Computed values

At the LDA level, wurtzite copper(I) hydride (+2.4% biaxial strain parallel to (0001), zero out-of-plane strain) shows a directionally averaged hole effective mass (harmonic mean) of 0.441 m_e, an energy relative to the unstrained structure of 7.166 meV atom⁻¹ and an average in-plane stress (σxx + σyy)/2 (tensile > 0) of 6.379 GPa.
At the SCAN level, AlInN₂ (P3m1) shows an atomic volume of 12.9 Å^3/atom.
According to r²SCAN, AlOsKH₆ (P312) (remark: doubtful) has a directionally averaged hole effective mass (harmonic mean) of 6.229 m_e.
At the PBEsol level, ScTi5N6 (C2/m) (at 2 GPa) shows a theoretical band gap of 0.00 eV.
At the N12-SX level, Se2S (P1) (-2.4% biaxial strain in the (001) plane) shows an effective mass of electrons of 0.46 m_e.
According to r²SCAN, Fe3Au5CoNi (Pm) has a density of states within about 0.2 eV of the Fermi energy of 0.617 states/eV per atom, a spin polarization near EF of -60.63 % and a largest local magnetic moment (spin contribution) of 3.185 Bohr magnetons.
At the SCAN level, Cr3Al4 (I4/mmm) (-1.6% biaxial strain in the (001) plane) shows a density of states within about 0.2 eV of the Fermi energy of 0.323 states/eV per atom, a spin polarization near EF of -16.11 %, a largest local magnetic moment (spin contribution) of 2.275 Bohr magnetons, an energy relative to the unstrained structure of 5.662 meV atom⁻¹ and an average in-plane stress (σxx + σyy)/2 (tensile > 0) of -4.499 GPa.
At the mBEEF level, Hf₄B₂GeZn (P6̄m2) shows an atomic volume of 16.8 Å^3/atom.
According to r²SCAN, NbHfPbBaO₆ (P4₂/mmc) has an energy per atom referenced to the F4̄3m atomic arrangement of 2.457 meV atom⁻¹.
According to r²SCAN, ZnRuLaSr₃O₈ (Amm2) (+1.6% biaxial strain parallel to (100), zero out-of-plane strain) has a theoretical band gap of 1.27 eV.
According to OFR2, chalcopyrite silver aluminum disulfide (I4̄2d) (external pressure of 1 GPa) has an atomic volume of 20.5 Å^3/atom. As measured, AgAlS2 (I-42d) at ambient pressure has a volume of 20.80 Å³/atom (diffraction).
At the SevenNet-0 (machine-learned potential) level, IrLa₄O₇ (C2/m) (ε = -4.5% along [010], all other strain components zero) shows an energy relative to the unstrained structure of 23.15 meV atom⁻¹ and an axial stress under uniaxial loading (tensile positive) of -11.30 GPa.